{"compound": "V3Mo3Sb2", "space_group": "R32", "method": "DFT (LDA)", "density of states within about 0.2 eV of the Fermi level [states/eV per atom]": 0.656}
{"compound": "Ta2Nb4C3N3", "space_group": "P-3m1", "method": "AM05", "density of states within about 0.4 eV of the Fermi level [states/eV per atom]": 0.322}
{"compound": "La2CoPtO6", "space_group": "P21/c", "system": "In substituting for Co, 1 in 4", "method": "DFT-r2SCAN", "lattice constant a [Å]": 5.583, "lattice constant b [Å]": 5.772, "lattice constant c [Å]": 9.729, "mean distance from the doped site to its 6 nearest neighbours [Å]": 2.134, "change in volume per atom [%]": 2.235}
{"compound": "In2Ga3As5", "space_group": "Cm", "system": "neutral In vacancy, 30-atom cell, from the pure elements", "method": "DFT-PBEsol", "defect formation energy [eV]": 2.99}
{"compound": "SbTeBr", "space_group": "P3m1", "system": "freestanding sheet, thickness 1 layer", "method": "HSE12", "remark": "doubtful", "ionization energy [eV]": 6.86}
{"compound": "Mg3WO6(001)", "space_group": "P2_1/c", "system": "film 11.3 angstroms in thickness", "method": "rev-vdW-DF2", "remark": "doubtful: it includes the strain energy of another functional's geometry", "surface energy [J/m2]": 1.42}
{"compound": "Y6Ge2As3Se", "space_group": "P-1", "system": "neutral As_{Ge} defect, calculated in a cell of 36 atoms", "method": "DFT-r2SCAN", "mean outward shift of the defect site's first shell of neighbours [Å]": -0.007, "largest shift of a host atom [Å]": 0.028}
{"compound": "UAsS(100)", "space_group": "P4/nmm", "system": "film 7.6 angstroms in thickness", "method": "DFT-r2SCAN", "remark": "doubtful: it includes the strain energy of another functional's geometry", "surface energy [J/m2]": 1.06}
{"compound": "CaAgGa4", "space_group": "C2/m", "method": "DFT-r2SCAN", "lattice constant a [Å]": 9.676, "lattice constant b [Å]": 6.218, "lattice constant c [Å]": 8.130, "density [g/cm³]": 5.991, "mean distance to the nearest neighbour [Å]": 2.654, "β of the conventional cell [°]": 104.6}
{"compound": "NiCu4", "space_group": "I4/m", "method": "DFT-HSE06", "density of states within about 0.2 eV of the Fermi level [states/eV per atom]": 0.282}
{"compound": "SrO2", "space_group": "C2/c", "method": "r2SCAN+rVV10", "volume [Å³/atom]": 14.6, "experimental value": "SrO2 (I4/mmm): volume = 13.76 Å³/atom (diffraction)"}
{"compound": "Ta2NbSe3", "space_group": "R32", "method": "DFT-r2SCAN", "bulk modulus [GPa]": 169}
{"compound": "BaRhCu2(11-20)", "space_group": "R-3m", "system": "film 4.3 angstroms in thickness", "method": "DFT-HSE06", "remark": "doubtful: it includes the strain energy of another functional's geometry", "surface energy [J/m2]": 0.96}
{"compound": "CaBi(10-10)", "space_group": "P6_3/mmc", "system": "film 16.8 angstroms in thickness", "method": "DFT-HSE06", "remark": "doubtful", "density of states within about 0.2 eV of the Fermi level [states/eV per atom]": 0.170}
{"compound": "Zn3SeTe2(010)", "space_group": "Cc", "system": "film 6.3 angstroms in thickness", "method": "HISS+SOC", "theoretical smallest direct gap [eV]": 2.804}
{"compound": "calcium molybdate (CaMoO4)", "space_group": "C2/m", "method": "CAM-B3LYP+SOC", "theoretical widest gap near the Fermi level [eV]": 8.865, "theoretical gap between filled and empty levels [eV]": 8.865, "experimental value": "CaMoO4 (tetragonal scheelite, I41/a): band gap = 4.5 eV (single crystal, optical absorption)"}
{"compound": "IrGe2", "space_group": "C2/m", "system": "neutral V_{Ir} defect, calculated in a cell of 36 atoms", "method": "DFT-r2SCAN", "mean outward shift of the defect site's first shell of neighbours [Å]": -0.009, "largest shift of a host atom [Å]": 0.161}
{"compound": "LaFeAl11", "space_group": "P-1", "method": "DFT-HSE06", "density of states within about 0.4 eV of the Fermi level [states/eV per atom]": 0.366}
{"compound": "CuMnBiSe3(010)", "space_group": "P2_1/m", "system": "film 5.9 angstroms in thickness", "method": "HISS", "remark": "not the ground state", "net moment [μB/atom]": 0.61}
{"compound": "Fe5Co7", "space_group": "P3m1", "system": "Mn substituting for Co (site 7 of 7), 14.3% Mn", "method": "DFT-HSE06", "net spin moment of the cell [μB]": 29.89, "largest spin moment on one atom [μB]": 3.859}
{"compound": "B20 PtAl", "space_group": "P2_13", "system": "Mo_{Al} defect, site fraction 1/16", "method": "SevenNet-l3i5 (machine-learned potential)", "substitution energy [eV]": 2.59}
{"compound": "Cd3Hg2STe4", "space_group": "P1", "method": "DFT-HSE06", "lattice constant a [Å]": 4.549, "lattice constant b [Å]": 6.403, "lattice constant c [Å]": 12.04, "density [g/cm³]": 6.415, "mean distance to the nearest neighbour [Å]": 2.725, "shortest distance between two atoms [Å]": 2.564}
{"compound": "GaAl2AsSb2", "space_group": "I-4m2", "system": "(100) surface, 4.2 Å film", "method": "DFT-HSE06", "electron affinity [eV]": 3.50}
{"compound": "Ge2Bi2Se5", "space_group": "P-3m1", "system": "freestanding sheet, thickness 1 layer", "method": "DFT (LDA)", "electron affinity [eV]": 5.10}
{"compound": "In3GaN4", "space_group": "P-4m2", "system": "neutral N_{i} defect, 32-atom supercell, elemental reference states", "method": "AM05", "remark": "doubtful: it includes the strain energy of another functional's geometry", "defect formation energy [eV]": 3.50}
{"compound": "In2GaTe3(110)", "space_group": "I4/mmm", "system": "film 6.1 angstroms in thickness", "method": "DFT-r2SCAN", "work function [eV]": 4.49}
{"compound": "WPt3", "space_group": "P63/mmc", "method": "LAK", "density of states within about 0.4 eV of the Fermi level [states/eV per atom]": 0.540}
{"compound": "Ca2Pd3AgAs4", "space_group": "P-4m2", "method": "DFT-HSE06", "density of states within about 0.4 eV of the Fermi level [states/eV per atom]": 0.289}
{"compound": "CdHg2Se3", "space_group": "Cc", "system": "(010) surface, 13.0 Å film", "method": "DFT-PBEsol", "electron affinity [eV]": 4.89}
{"compound": "K4CuAgSb2", "space_group": "C2/m", "method": "DFT (LDA)", "volume [Å³/atom]": 29.8}
{"compound": "InGaAlN3", "space_group": "Pmm2", "method": "PET-OMat-S (machine-learned potential)", "volume [Å³/atom]": 12.7}
{"compound": "W3ReS2Se6", "space_group": "Pm", "system": "vanadium substitutional on tungsten (site 2 of 3), site fraction 1/6", "method": "DFT-r2SCAN", "density of states within about 0.4 eV of the Fermi level [states/eV per atom]": 0.272}